Computed values

| Formula | Symmetry | Case | Method | Formation energy [eV/atom] | expt. |
|---|---|---|---|---|---|
| CrIBr2 | C2/m | - | r2SCAN+rVV10 | -0.93 | CrIBr2 (phase not stated): formation enthalpy = -79 kcal/mol (298 K) |
| RbI2Cl | Pnma | - | DFT-PBE | -0.97 | - |
| lithium aluminate | P6_3mc | - | DFT-PBE | -2.68 | LiAlO2 (phase not stated): formation enthalpy = -1189.6 kJ/mol, or -3.0823 eV/atom (298 K) |
| Hg2AlBr4 | P-1 | - | r2SCAN+D4 | -0.88 | - |
| RhAcN | P4/mmm | - | DFT-r2SCAN | -0.91 | - |
| K2WBr6 | P21/c | - | r2SCAN+U | -1.25 | K2WBr6 (phase not stated): formation enthalpy = -1085 kJ/mol (single crystal, 298 K) |
| Tl2GeTeO6 | R3 | - | DFT-r2SCAN | -1.29 | - |
| TlLaF6 | P4/mmm | - | optB86b-vdW | -2.87 | - |
| KCoO2 | P3_221 | - | r2SCAN+U | -1.40 | - |
| BYF | C2/m | - | r2SCAN+rVV10 | -4.48 | - |
| SiBr2F2 | Fdd2 | - | rev-vdW-DF2 | -1.95 | - |
| potassium orthovanadate | I-43m | - | DFT-r2SCAN | -2.30 | - |
| Ag3Sb | Pm-3m | - | DFT-r2SCAN | 0.05 | Ag3Sb (Pmm2): formation enthalpy = 0.841 kJ/mol (298.15 K, solid-state galvanic cell) |
| TbPd2Cd4 | Fmmm | - | DFT-r2SCAN | -0.43 | - |
| ZrBi | P6_3/mmc | - | DFT-r2SCAN | -0.43 | - |
| CaIrZn4 | Cmcm | non-spin-polarized | DFT-r2SCAN | -0.27 | - |
| potassium hexachlorotantalate(V) | C2/m | - | r2SCAN+rVV10 | -1.85 | - |
| CrSeCl | I4_1md | - | DFT-PBE | -0.81 | - |
| Cs4SnTe2Se | Cm | - | r2SCAN+rVV10 | -1.10 | - |
| Bi6Mg3Te2Br8 | P-1 | - | DFT-r2SCAN | -0.94 | - |
| Sc2CuP2 | P63/mmc | - | DFT-PBE | -1.19 | - |
| CuCrF6 | P21/c | - | r2SCAN+U | -2.37 | - |
| KSn2I5 | Ima2 | - | r2SCAN+rVV10 | -0.81 | - |
| Ba3As2 | P4/mbm | - | DFT-PBE | -1.00 | - |
| CsMnSe2 | I-4m2 | - | r2SCAN+rVV10 | -0.99 | - |
| Tl4Ge3Te8 | C2 | - | r2SCAN+rVV10 | -0.19 | - |
| KCd2InCl6 | Fm-3m | - | r2SCAN+rVV10 | -1.48 | - |
| Th2TeBr2 | R-3m | - | r2SCAN+rVV10 | -1.43 | - |
| PdHfS3 | C2/m | - | DFT-r2SCAN | -1.12 | - |
| ZrTiNi2Sn2 | R3m | - | DFT-r2SCAN | -0.66 | - |
| PdRhO4 | Cmmm | - | DFT-PBEsol | -0.64 | - |
| CdBi2 | I4_122 | - | DFT-r2SCAN | 0.04 | - |